Simulation summary

Crystal	Symmetry	System	Method	Mean atomic volume [Å³/atom]	observed
ordered Mg0.5Zn0.5F2	P-421m, tetragonal	(001) biaxial strain, ε = -1%	SevenNet-0+D3(BJ) (machine-learned potential)	11.4	-
Mg3FeSi2O8	Pmc21	+1.5% uniaxial strain along [010]	r²SCAN	10.5	-
Y2HfSiO7	Cm	-	MACE-MPA-0 (machine-learned potential)	14.9	-
E-phase TiNiSi	-	(001) biaxial strain, ε = +2%	PBEsol	13.1	unstrained TiNiSi (Pnma): volume 13.19 Å³/atom (diffraction)
SnGe3	P-6m2	-	MACE-MPA-0 (machine-learned potential)	26.2	-
TaSTe	R3m, rhombohedral	-	PBE+D3(BJ)	21.9	-
Ni7AuIn4	P-6m2	at 8 GPa	SevenNet-l3i5 (machine-learned potential)	14.1	-
HfZr2O6	P-3m1, trigonal	pressurized to 8 GPa	PBEsol	10.5	-
PbSi	P63mc, hexagonal	-	PET-OMAD-S (machine-learned potential)	29.5	-
Pb2CGe	P3m1, trigonal	-	SCAN	25.1	-
AlSb	F-43m	+2% biaxial strain in the (111) plane	PBEsol	30.2	unstrained AlSb (F-43m): volume 28.86 Å³/atom (diffraction)
CdSiNSb	P3m1, trigonal	pressurized to 0.5 GPa	LDA	20.1	-
B27 iron monoboride	-	-	PBEsol	7.8	volume 8.23 Å³/atom (300 K, diffraction)
Sn4Se3S5	Cm	-	PBE+D3(BJ)	23.7	-
CoSbO3	P4mm	+0.8% biaxial strain in the (001) plane	rev-vdW-DF2	12.7	-
Cs2BaSnBr5Cl	Amm2, orthorhombic	-	PBE+D3	41.8	-